DFT results

DFT-PBE predicts that Sb2PAs (space group P213) has a density of 4.973 g cm⁻³, an average nearest-neighbor distance ⟨dNN⟩ of 2.644 Å, a lattice constant a of 7.757 Å and a ⟨dNN⟩ (Sb site, 4-fold coordination) of 2.786 Å.
DFT-r2SCAN gives Bi3Fe2AlO9 (space group Cmmm) a net spin moment of 0.55 μB per atom.
HSE03 predicts that a 2D form of WMoTe₄ (+1.5% uniaxial strain along the shortest lattice vector) has an electron affinity (EA) of 3.73 eV.
DFT-r2SCAN predicts that VMoN₂ (space group No. 164) (uniaxial [0001] strain of +3%) has a lattice constant a of 2.786 Å, a unit-cell parameter c of 5.633 Å, a density of 7.672 g cm⁻³, an average nearest-neighbor distance ⟨dNN⟩ of 2.108 Å, a shortest center-to-vertex distance in the V coordination polyhedron of 2.077 Å and a longest V bond length in the first coordination shell of 2.077 Å.
DFT-PBEsol predicts that CuPt-ordered In2AsSb (space group R3m) has a lattice constant a of 4.460 Å, a unit-cell parameter c of 21.88 Å, a density of 5.633 g cm⁻³, an average nearest-neighbor distance ⟨dNN⟩ of 2.686 Å, a shortest center-to-vertex distance in the In coordination polyhedron of 2.637 Å and a longest In bond length in the first coordination shell of 2.823 Å.
DFT (LDA) gives LiBe₂Ge₂ (space group No. 129) an E_f of -0.03 eV/atom.
DFT-PBEsol predicts that Sr₂TiMnO₆ (space group No. 123) (uniaxial [110] strain of +2.4%) (remark: not the ground state) has a lattice constant a of 3.885 Å, a unit-cell parameter c of 7.595 Å, a density of 5.420 g cm⁻³, an average nearest-neighbor distance ⟨dNN⟩ of 2.064 Å, a shortest center-to-vertex distance in the Ti coordination polyhedron of 1.943 Å and a longest Ti bond length in the first coordination shell of 1.944 Å.
DFT-PBE predicts that FeCo2Ni (space group P4/mmm) has a volume of 11.1 Å^3/atom.
DFT (LDA) gives HfWO5 (space group Pmn21) (-1% biaxial strain in the (010) plane) a longest W bond length in the first coordination shell of 2.115 Å and a strain component in the direction normal to (010) of 0.511 %.
DFT-PBE gives ScYAl₂O₆ (space group No. 164) ((0001) plane strained biaxially by -1%) a volume of 11.2 Å^3/atom.
DFT (LDA) predicts that Bi₂Sr₂CaCu₂O₈ (Bi2212) (space group No. 139) (remark: doubtful) has a density of states within about 0.4 eV of the Fermi energy of 0.171 states/eV per atom.
DFT-PBEsol predicts that LiTaO₃ (space group No. 63) ((100) plane strained biaxially by -1%) has a computed band gap of 3.68 eV. In the lab, unstrained LiTaO3 (R3c) shows a band gap of 4.5 eV (UV absorption edge).
DFT-PBEsol predicts that Hf₂TaNbC₄ (space group No. 10) has a lattice constant a of 5.529 Å, a b-axis lattice constant of 3.192 Å, a unit-cell parameter c of 5.544 Å, a density of 12.22 g cm⁻³ and an average nearest-neighbor distance ⟨dNN⟩ of 2.245 Å.
PET-OMat-S (machine-learned potential) predicts that Ti₃Pd₄NiSi₈ (space group No. 6) has a minimum optical phonon frequency ω_min at the Γ point (imaginary modes negative) of 56.99 cm-1.
DFT (LDA) gives Na₃PS₄ (space group No. 114) (at 1.5 gigapascals) a lattice constant a of 6.668 Å, a unit-cell parameter c of 6.778 Å, a density of 2.515 g cm⁻³, an average nearest-neighbor distance ⟨dNN⟩ of 2.309 Å, a shortest center-to-vertex distance in the Na coordination polyhedron of 2.716 Å and a longest Na bond length in the first coordination shell of 2.918 Å. In experiments on Na3PS4 (cubic, I-43m) at ambient pressure, the density is 2.2 g/cm³ (approximate value). In experiments on Na3PS4 (tetragonal, P-421c) at ambient pressure, a = 6.956, c = 7.088 Å (powder XRD).
DFT-PBEsol predicts that NbFeCo₃Cu₃ (space group No. 115) (uniaxial [001] strain of -1.2%) has an average strain perpendicular to the loading direction of 0.458 %.